Simulation summary

| formula | space group | case | functional | remark | result | experiment |
|---|---|---|---|---|---|---|
| In3BP4 | Amm2 | - | PBEsol | doubtful: the gap is so narrow that the bands may be crossed or inverted | theoretical VBM–CBM gap 0.1 eV | - |
| TiMo$_{2}$Al$_{2}$ intermetallic | P4/mbm, tetragonal | - | MACE-MPA-0 (machine-learned potential) | - | frequency of the lowest Γ-point optical mode (negative values denote imaginary frequencies) 70.88 1/cm | - |
| CaIr3B | Pm-3m | - | PBEsol | - | bulk elastic modulus 217 GPa | - |
| BaAlInO4 | P63 | - | PBEsol | - | m$_{e}$* 0.40 mₑ | - |
| Ru2Ge3 | P-4c2 | - | PET-OMat-S (machine-learned potential) | - | cell volume per atom 16 A^3/atom | volume = 14.76 Å³/atom (diffraction) |
| RbLiHfF6 | P312 | - | PBEsol | doubtful: two programs disagree under PBEsol | formation energy per atom -3.4 eV/atom | - |
| Si4GeSn3 | Cmm2 | - | TPSS | doubtful: it includes the strain energy of another functional's geometry | formation energy per atom 0.1 eV/atom | - |
| CdHgSeTe | P3m1, trigonal | - | PET-OMat-S (machine-learned potential) | - | VRH shear modulus G 13.65 GPa; Young's modulus (Voigt–Reuss–Hill average) 36.51 GPa; stiffness matrix element C11 56.23 GPa; stiffness matrix element C12 30.76 GPa; stiffness matrix element C13 24.26 GPa; stiffness matrix element C33 64.79 GPa | - |
| HfPd$_{6}$Cd intermetallic | P4/mmm, tetragonal | - | rMS-RPBEl | - | formation energy per atom -0.6 eV/atom | - |
| Zn3HgS3Se | Amm2 | - | MACE-MPA-0 (machine-learned potential) | - | VRH shear modulus G 25.15 GPa; Young's modulus (Voigt–Reuss–Hill average) 66.41 GPa; frequency of the highest optical mode at Γ in the computed cell 301.5 1/cm; Poisson's ratio (Hill) 0.320; longitudinal wave speed c$_{L}$ in a polycrystal 4.266 km/s; polycrystalline transverse sound velocity 2.195 km/s | - |
| Ga2AlAsSb2 | P3m1 | +1.5% uniaxial strain along [0001] | BEEF-vdW | - | density of states within about 0.2 eV of the Fermi energy 0.042 states/eV per atom; strain energy per atom 1.744 meV atom⁻¹; uniaxial stress (tension positive) 1.363 GPa | - |
| Be$_{2}$Zn$_{3}$CdSe$_{2}$Te$_{4}$ | C2, monoclinic | - | PBEsol | without LO-TO splitting | highest optical phonon frequency at Γ 467 1/cm | - |